{"compound": "rock-salt KBr", "space_group": "Fm-3m", "method": "GGA-PBEsol", "calculated band gap [eV]": 4.33, "experimental value": "band gap = 7.4 eV (rock salt, mostly low-temperature values)"}
{"compound": "fcc Ir", "space_group": "Fm-3m", "method": "GGA-PBEsol", "bulk modulus [GPa]": 392, "experimental value": "bulk modulus = 360 GPa (fcc, 300 K, MgO pressure medium, to 35 GPa, XRD compression)"}
{"compound": "InBN2", "space_group": "P-4m2, No. 115", "system": "+1% biaxial strain in the (110) plane", "method": "GGA-PBEsol", "longitudinal speed of sound in a polycrystal [km/s]": 7.527, "transverse speed of sound in a polycrystal [km/s]": 4.216, "elastic Debye temperature [K]": 649.2}
{"compound": "wurtzite InN", "space_group": "P63mc", "system": "+4.5% biaxial strain in the (0001) plane", "method": "r2SCAN0", "remark": "doubtful: the step to a band edge, which was taken from another method's bands, may not hold here", "calculated band gap [eV]": 1.26, "experimental value": "unstrained InN (P63mc): band gap = 0.7 eV (photoluminescence)"}
{"compound": "MgZn2O3", "space_group": "P3m1, No. 156", "system": "+0.5% uniaxial strain along [0001]", "method": "GGA-PBEsol", "bulk modulus [GPa]": 136}
{"compound": "InGa2P3", "space_group": "I-4m2, No. 119", "method": "GGA-PBEsol", "volume [Å³/atom]": 21.8}
{"compound": "zincblende zinc selenide", "system": "at 0.5 GPa", "method": "GGA-PBEsol", "bulk modulus [GPa]": 68, "experimental value": "ZnSe (cubic ZnS type, F-43m) at ambient pressure: bulk modulus = 60 GPa (mean cation polyhedral modulus, equals crystal's by symmetry)"}
{"compound": "In2AlP2As", "space_group": "P3m1, No. 156", "method": "MACE-MPA-0 (machine-learned potential)", "remark": "without LO-TO splitting", "highest zone-center phonon [cm-1]": 411}
{"compound": "BaClI", "space_group": "P4/nmm, No. 129", "method": "PET-OMAD-S (machine-learned potential)", "bulk modulus [GPa]": 27}
{"compound": "ZrWN", "space_group": "P4/nmm", "method": "GGA-PBE", "remark": "doubtful: it includes the strain energy of another functional's geometry", "formation energy [eV/atom]": -0.15}
{"compound": "HfWTiC", "space_group": "P-6m2, No. 187", "method": "r²SCAN", "density [g/cm³]": 11.60, "mean distance to the nearest neighbour [Å]": 2.377, "lattice constant a [Å]": 3.075, "lattice constant c [Å]": 14.76, "mean distance from the Ti site to its 12 nearest neighbours [Å]": 3.032}
{"compound": "β1-NiZn", "space_group": "P4/mmm", "method": "GGA-PBEsol", "resistivity at 300 K [μΩ cm]": 3.7}
{"compound": "rocksalt scandium monoselenide", "system": "+1.5% uniaxial strain along [110]", "method": "GGA-PBEsol", "volume [Å³/atom]": 19.7, "experimental value": "unstrained ScSe (Fm-3m): volume = 20.09 Å³/atom (diffraction)"}
{"compound": "AgAl", "space_group": "P-3m1", "method": "GGA-PBEsol", "elastic constant C33 [GPa]": 158.8, "elastic constant C44 [GPa]": 17.48, "Poisson's ratio (Hill average)": 0.385, "longitudinal speed of sound in a polycrystal [km/s]": 4.435, "transverse speed of sound in a polycrystal [km/s]": 1.917, "elastic Debye temperature [K]": 254.2}
{"compound": "TaHf2C3", "space_group": "P-3m1, No. 164", "method": "GGA-PBE", "density of states within about 0.2 eV of the Fermi level [states/eV per atom]": 0.232}
{"compound": "CsCl-type IrAl", "system": "-1.5% biaxial strain in the (001) plane", "method": "r²SCAN", "lowest optical phonon at the zone centre (negative if imaginary) [cm⁻¹]": 298.7}
{"compound": "IrPt", "space_group": "P4/mmm", "method": "GGA-PBE", "volume [Å³/atom]": 15.0}
{"compound": "B1 calcium telluride", "system": "+1% biaxial strain in the (001) plane", "method": "PBEsol on HSE06 bands + spin-orbit coupling", "electron mobility at 300 K (mean over directions) [cm²/(V s)]": 85.78, "electron mobility at 300 K (in the strained plane, on average) [cm²/(V s)]": 86.14, "electron mobility at 300 K (normal to the strained plane) [cm²/(V s)]": 85.06, "hole mobility at 300 K (mean over directions) [cm²/(V s)]": 70.06, "hole mobility at 300 K (in the strained plane, on average) [cm²/(V s)]": 69.28, "hole mobility at 300 K (normal to the strained plane) [cm²/(V s)]": 71.62}
{"compound": "w-aluminum nitride", "method": "RPBE+D3(BJ)", "electron effective mass [m_e]": 0.44}
{"compound": "ScCuS2", "space_group": "P3m1, No. 156", "system": "-0.8% uniaxial strain along [0001]", "method": "GGA-PBEsol", "remark": "without LO-TO splitting", "highest zone-center phonon [cm-1]": 373}
{"compound": "zincblende zinc sulfide", "space_group": "F-43m, No. 216", "system": "+2.4% biaxial strain in the (001) plane, other dimensions held", "method": "LDA", "lowest optical phonon at the zone centre (negative if imaginary) [cm⁻¹]": 270.4}
{"compound": "HfNbC2", "space_group": "R-3m", "method": "MACE-MPA-0 (machine-learned potential)", "remark": "without LO-TO splitting", "highest zone-center phonon [cm-1]": 677}
{"compound": "Sc2GaC2", "space_group": "I4/mmm, No. 139", "method": "GGA-PBEsol", "bulk modulus [GPa]": 133}
{"compound": "AuGa2", "space_group": "Fm-3m", "system": "+2.4% uniaxial strain along [001]", "method": "GGA-PBEsol", "remark": "without LO-TO splitting", "highest zone-center phonon [cm-1]": 153}
{"compound": "stishovite (silica)", "method": "GW (G0W0 from PBE)", "calculated band gap [eV]": 7.94, "experimental value": "optical gap = 8.75 eV (single crystal, 290 K, optical absorption threshold)"}
{"compound": "CaCP2", "space_group": "R-3m, No. 166", "method": "PET-OMat-S (machine-learned potential)", "bulk modulus [GPa]": 29}
{"compound": "NbVN2", "space_group": "P-6m2", "method": "GGA-PBEsol", "resistivity times mean free path, ρλ (in the basal plane) [10⁻¹⁶ Ω m²]": 19.96, "resistivity times mean free path, ρλ (along c) [10⁻¹⁶ Ω m²]": 15.64}
{"compound": "lithium arsenide", "space_group": "Fm-3m, No. 225", "method": "rSCAN", "calculated band gap [eV]": 1.57}
{"compound": "hexagonal InGaO3", "system": "+1.6% uniaxial strain along [0001], other dimensions held", "method": "GGA-PBEsol", "energy relative to the unstrained cell [meV/atom]": 2.239, "uniaxial stress, positive in tension [GPa]": 4.264}
{"compound": "β-molybdenum monoboride", "space_group": "Cmcm, No. 63", "method": "r²SCAN", "density of states within about 0.2 eV of the Fermi level [states/eV per atom]": 0.427, "mean Fermi velocity [10⁵ m/s]": 5.949, "Drude plasma energy (mean over directions) [eV]": 6.891, "resistivity times mean free path, ρλ (mean over directions) [10⁻¹⁶ Ω m²]": 7.239}
{"compound": "rocksalt calcium sulfide", "space_group": "Fm-3m, No. 225", "method": "PBE+D3(BJ)", "calculated band gap [eV]": 2.27, "experimental value": "band gap = 4.43 eV"}
{"compound": "BeZnS2", "space_group": "P3m1", "system": "-3% biaxial strain in the (0001) plane", "method": "PBEsol on HSE06 bands + spin-orbit coupling", "electron mobility at 300 K (mean over directions) [cm²/(V s)]": 96.93, "electron mobility at 300 K (in the strained plane, on average) [cm²/(V s)]": 94.72, "electron mobility at 300 K (normal to the strained plane) [cm²/(V s)]": 101.3, "hole mobility at 300 K (mean over directions) [cm²/(V s)]": 65.02, "hole mobility at 300 K (in the strained plane, on average) [cm²/(V s)]": 77.70, "hole mobility at 300 K (normal to the strained plane) [cm²/(V s)]": 39.67}